Calculated properties

r2SCAN+rVV10 gives TaRu5 in Cmmm (on the lattice of TaNi5) an electronic DOS in a window of about ±0.2 eV centered on the Fermi energy of 0.724 states/eV per atom.
r2SCAN predicts that TiTaMnNi in F-43m (remark: without LO-TO splitting) has a maximum zone-center phonon frequency (no LO-TO splitting) of 265 cm^-1.
r2SCAN predicts that MgLa2Y in I-4m2, #119 has a formation enthalpy of 0.01 eV per atom.
PBEsol predicts that Ba2O in P4/nmm, #129 has a lowest zone-centre optic mode frequency (negative when imaginary) of 49.19 cm^-1.
PET-OMAD-S (machine-learned potential) predicts that ordered K0.5Na0.5AgSe in P-3m1, #164 has a formation enthalpy of -0.61 eV per atom.
PET-OMat-S (machine-learned potential) gives InGa5NPSb4 in Pmm2, #25 a K0 of 54 GPa.
PBEsol predicts that LaLu3S4F4 in Imm2, #44 has a low-frequency dielectric constant of 24.9.
r2SCAN predicts that Zn6S5Te in Cm (+2% uniaxial strain along [010], other dimensions held) has a lowest zone-centre optic mode frequency (negative when imaginary) of 50.31 cm^-1.
PBEsol gives Hg2Zn5S5Te2 in R3m, #160 an elastic constant C44 of 20.15 GPa, a νH of 0.332, a polycrystalline longitudinal sound velocity of 3.987 km/s, a transverse acoustic velocity vT in polycrystalline form of 1.999 km/s and a Debye temperature derived from elastic moduli of 233.7 K.
r2SCAN+SOC predicts that W4Mo in C2/m has an electronic DOS in a window of about ±0.2 eV centered on the Fermi energy of 0.394 states/eV per atom.
LDA gives Mo6IrCu in Pm-3, #200 an electronic DOS in a window of about ±0.2 eV centered on the Fermi energy of 1.079 states/eV per atom.
r2SCAN predicts that γ-TaNO ((100) plane strained biaxially by -1.2%) has a V/N of 13.3 Å^3/atom. Measurements on unstrained TaNO (C2/m) find a volume of 13.51 Å³/atom (diffraction).